First-principles data

r2SCAN+rVV10 run on Ba2Mn2Sb2O (P63/mmc) finished: spin polarisation of the current along its most favourable direction = 0.0 %, largest altermagnetic band splitting = 0.00 eV, average AM spin splitting = 0.000 eV, E(lowest non-altermagnetic order) − E(lowest altermagnetic order) = -43.8 meV per magnetic atom
r2SCAN+rVV10 run on KTl4AgS3 (Cm) finished: calculated direct gap Eg^dir = 1.27 eV
r2SCAN+rVV10 run on rhombohedral MgBeN (R3̄m, no. 166) finished: volume = 9.7 Å³/atom
r2SCAN+rVV10 run on monoclinic MnOF₂·2H₂O (C2/m, no. 12) finished: volume = 8.5 Å³/atom
GGA-PBEsol run on monoclinic Dy₂SiTe (Pm, no. 6) finished: heat of formation = -1.10 eV per atom
r2SCAN+U run on monoclinic CrO (C2/m, no. 12) finished: magnetization = 0.00 T, energy by which FM order is favored over the best competing order = -186 meV per magnetic atom
r2SCAN+rVV10 run on tetragonal RbGd₂GaS₅ (I4/mcm, no. 140) finished: heat of formation = -1.79 eV per atom
r2SCAN+rVV10 run on double perovskite Cs₂NaLuCl₆ finished: heat of formation = -2.52 eV per atom; vs measured: formation enthalpy -2390 kJ/mol (ideal cryolite (elpasolite), cubic, single crystal, 298 K, solution calorimetry with thermochemical cycle)